Simulation summary

| Compound | Symmetry | System | Functional | Remark | Result | lab value |
|---|---|---|---|---|---|---|
| SnGeTe2 | Pm | Pb substituting for Ge (site 2 of 2), 1 in 8 | HSE06 | - | computed widest gap near the Fermi level 0.621 eV; computed gap between filled and empty levels 0.621 eV | - |
| Al7PAs6 | Cm | - | DD-r2SCANH+SOC | - | computed widest gap near the Fermi level 2.305 eV; computed gap between filled and empty levels 2.305 eV | - |
| Sr4AuN2I | R-3m | neutral Sr vacancy (site 2 of 2), 32-atom cell | PBEsol | - | computed widest gap near the Fermi level 0.651 eV; computed gap between filled and empty levels 0.000 eV | - |
| Cs2KCuF6 | Fm-3m | S substituting for F, 1 in 24 | HSE06 | doubtful | computed widest gap near the Fermi level 1.540 eV | - |
| hexagonal β-CuCNS | - | Bi at the Cu position (BiCu), substitution level 1/8 | N12-SX | - | computed widest gap near the Fermi level 1.506 eV; computed gap between filled and empty levels 1.506 eV | undoped CuCNS (P63mc): band gap 3.6 eV |
| Ca2SCl2 | R-3m | O at the S position (OS), substitution level 1/7 | vdW-DF-cx | - | computed widest gap near the Fermi level 3.761 eV; computed gap between filled and empty levels 3.761 eV | - |
| HfZr2TiS8 | P1 | Se at the S position (SeS) (site 8 of 8), substitution level 1/16 | rVV10 | doubtful: it relaxed to a cell whose proportions differ from the given one's by over 8% | computed widest gap near the Fermi level 0.381 eV; computed gap between filled and empty levels 0.381 eV | - |
| AgCuHgGeSe4 | I-4 | - | HSE06 | - | computed widest gap near the Fermi level 0.408 eV; computed gap between filled and empty levels 0.408 eV | - |